DFT results

| Crystal | Symmetry | System | Functional | Remark | Highest zone-center phonon frequency [cm⁻¹] | experiment |
|---|---|---|---|---|---|---|
| KGaSnS4 | I-4 | - | rev-vdW-DF2 | without LO-TO splitting | 341 | - |
| BeK₂Cs₂Sb₂ | R3̄m, #166 | - | r2SCAN | without LO-TO splitting | 719 | - |
| Mg₅HgCdS₇ | R3m, #160 | - | PBEsol | without LO-TO splitting | 403 | - |
| Mg₂LiNaI₆ | Cm, #8 | - | r2SCAN | without LO-TO splitting | 286 | - |
| Co2IrZn | P4/mmm | - | SevenNet-0 (machine-learned potential) | without LO-TO splitting | 218 | - |
| AgAu₃ | Pmm2, #25 | at 1.5 GPa | HSE06 | without LO-TO splitting | 156 | - |
| Pt₂LaMgP₂ | P3̄m1, #164 | - | r2SCAN | without LO-TO splitting | 317 | - |
| delafossite AgAlO2 | R-3m | at 6 GPa | PET-OMAD-S (machine-learned potential) | without LO-TO splitting | 714 | AgAlO2 (3-layer polytype, R-3m) at ambient pressure: highest zone-centre phonon 711 cm⁻¹ (powder, Raman) |
| HgCd₃SeTe₃ | R3m, #160 | - | HSE06 | without LO-TO splitting | 169 | - |
| Mg₂Ca₇SrBa₂ | I4mm, #107 | - | PBEsol | without LO-TO splitting | 190 | - |
| GaAlMgO₄ | Imma, #74 | - | PBEsol | without LO-TO splitting | 732 | - |
| IrMnTe | F4̄3m, #216 | - | MACE-MPA-0 (machine-learned potential) | without LO-TO splitting | 180 | - |
| Ga₄CN₂O | I4̄2m, #121 | on the lattice of Al4CN2O | PBEsol | without LO-TO splitting | 839 | - |
| InBiOTe | Cmme | at 1.5 GPa | HSE06 | without LO-TO splitting | 379 | - |
| GaZnAu₄Sc₂ | P4/mmm, #123 | - | PBEsol | without LO-TO splitting | 227 | - |
| AlGaP₂ | C2/m, #12 | - | r2SCAN | without LO-TO splitting | 469 | - |